Simulation summary

GGA-PBEsol gives monoclinic InGaSSe (P2/m, no. 10) an enthalpy of formation of -0.5 eV/atom. r²SCAN+D3(BJ) predicts that monoclinic TlCl2Br (Cm, no. 8) has a CBM effective mass of 0.50 mₑ. r²SCAN+SOC predicts that the (111) surface of Pt3In8Ga (Pm-3m) (7.4 Å film) has a calculated electronic band gap of 0.0 eV. r²SCAN predicts that a (110)-oriented surface of orthorhombic Ti3NSe (Cmcm, no. 63) (9.2 Å thick film) has a mean density of states in a window of roughly ±0.2 eV centred on E_F of 0.562 states/eV per atom. HSE gives tetragonal PdAuSn4 (P4/mmm, no. 123) a mean density of states in a window of roughly ±0.4 eV centred on E_F of 0.364 states/eV per atom. When CrB2 (P6/mmm) is measured, the ordered moment is 0.5 μB (for Cr, in a cycloidal order, by neutron scattering, on a very thin sample). PBEsol+SOC gives AlB2-type CrB2 (P6/mmm, no. 191) a mean density of states in a window of roughly ±0.4 eV centred on E_F of 0.721 states/eV per atom, a largest local magnetic moment (spin contribution) of 1.167 μB and a maximum on-site orbital magnetic moment (absolute value) of 0.018 μB. r²SCAN predicts that CdZnTe2 (I-42d) has an elastic constant C44 of 26.43 GPa, a Poisson's ratio (Hill) of 0.312, an isotropic aggregate V_P of 3.523 km/s, a polycrystalline transverse sound velocity of 1.840 km/s and a θ_D from the mean sound velocity of 194.2 K. GGA-PBEsol gives a (010)-oriented surface of monoclinic FeCr2S4 (C2/m, no. 12) (4.7 Å thick film) an average distance from each atom to its closest neighbor of 2.153 Å, a slab thickness between the outermost nuclei of 3.897 Å and a minimum interatomic distance of 2.000 Å. HSE predicts that a Ni dopant on a Ru site (Ni_Ru) in WC-type RuB (1 in every 18 substituted) (remark: doubtful: it includes the strain energy of another functional's geometry) has a substitution energy E_sub of 1.6 eV. HSE12s predicts that a (110)-oriented surface of tetragonal Hf4FeSi (P4/mcc, no. 124) (9.0 Å thick film) has a mean density of states in a window of roughly ±0.2 eV centred on E_F of 0.705 states/eV per atom. SG4 predicts that an Al dopant on an In site (Al_In) in orthorhombic Au8Ag3In2 (Cmmm, no. 65) (1 in every 4 substituted) has a mean density of states in a window of roughly ±0.4 eV centred on E_F of 0.319 states/eV per atom. r²SCAN predicts that the (100) surface of Ta3Mo5 (I4mm) (4.5 Å film) has a surface energy per unit area of 3.0 J m⁻². r²SCAN predicts that a (010)-oriented surface of monoclinic SrIrCuO5 (C2/c, no. 15) (9.4 Å thick film) has a work function Φ of 5.1 eV. optB86b-vdW predicts that a Pb dopant on a Ga site (Pb_Ga) (site 1 of 3) in monoclinic In3Ga3Al2Sb8 (Cm, no. 8) (1 in every 9 substituted) (remark: doubtful: it includes the strain energy of another functional's geometry) has a substitution energy E_sub of 0.8 eV. LDA gives a (010)-oriented surface of monoclinic LiSeAsS (Cm, no. 8) (13.2 Å thick film) an ionization potential (IP) of 5.4 eV. SCAN gives the (100) surface of Ag2Al2SSe3 (C2) (10.8 Å film) (remark: doubtful: it includes the strain energy of another functional's geometry) a surface energy per unit area of 0.8 J m⁻².